DFT results

alpha-AlLiO2 (space group R-3m, No. 166)
functional: r2SCAN
computed minimum vertical band gap: 7.593 eV

ThAu2 intermetallic (space group P6/mmm, No. 191), under 3 GPa
functional: PBEsol
volume per atom: 21.4 Å³ per atom
expt.: ThAu2 (P6/mmm) at ambient pressure: volume = 22.25 Å³/atom (diffraction)

titanium lutetium aluminum oxide (TiLuAl2O6) (space group P4/mmm, No. 123)
functional: PBE
volume per atom: 9.7 Å³ per atom

GaZnPS (space group R3m, No. 160), biaxial ε_∥ = -1.5%, (0001) plane
functional: LDA
elastic strain energy: 5.447 meV atom⁻¹
mean in-plane stress (negative in compression): -2.990 GPa

GeBi2Sb2Te7 (space group P3m1), +1% biaxial strain in the (0001) plane
functional: rev-vdW-DF2
remark: doubtful: the gap is so narrow that the bands may be inverted
electron band mass: 0.11 m_0

AuInSn3 intermetallic (space group Cc, No. 9), [001] axis strained uniaxially by -0.5%
functional: RPBE
mean density of states in a window of roughly ±0.2 eV centred on E_F: 0.385 states/eV per atom

CrVO4 (space group I41md), +1.5% shear strain between [100] and [001]
functional: PBE
total magnetic moment per atom: 0.50 Bohr magnetons per atom

CuAl5 intermetallic (space group P-3m1, No. 164), [0001] axis strained uniaxially by -3%
functional: MACE-MPA-0 (machine-learned potential)
frequency of the lowest Γ-point optical mode (negative values denote imaginary frequencies): 19.78 1/cm

La4O4SSe (space group P2/m, No. 10), under biaxial strain of +3.6% in the (001) plane, other dimensions fixed
functional: SevenNet-0 (machine-learned potential)
elastic strain energy: 30.34 meV atom⁻¹
mean in-plane stress (negative in compression): 6.043 GPa

lithium bismuth oxide (Li5BiO) (space group F-43m, No. 216), under 2 GPa
functional: r2SCAN+D4
hole conductivity effective mass (directional harmonic mean): 0.204 m_0

cobalt boride (Co4B3) (space group C2/c, No. 15), [010] axis strained uniaxially by +3%
functional: PBEsol
d_max from B to its first coordination shell: 2.327 Å
⟨ε_⊥⟩: -0.992 %

YAlO3 (space group R-3c)
functional: HSE06@PBE
computed bandgap energy: 7.05 eV

AsF5 (space group I4/m, No. 87), under 2 GPa
functional: PBE+D3(BJ)
frequency of the lowest Γ-point optical mode (negative values denote imaginary frequencies): -90.09 1/cm
⟨ε_∞⟩: 2.308
mean long-wavelength refractive index: 1.519
birefringence (n_e − n_o): 0.086

rock-salt InSe
functional: PBE
C44: 14.48 GPa

4H-Au (space group P63/mmc), +1.5% uniaxial strain along [0001]
functional: PW91
average Fermi velocity: 13.11 10⁵ m/s

sodium lithium niobium selenide (NaLiNb2Se6) (space group R3, No. 146)
functional: MACE-MPA-0+D3(BJ) (machine-learned potential)
remark: doubtful: the cell is unstable against strain in DFT
C44: 2.42 GPa
Poisson's ratio ν_H in the Hill approximation: 0.438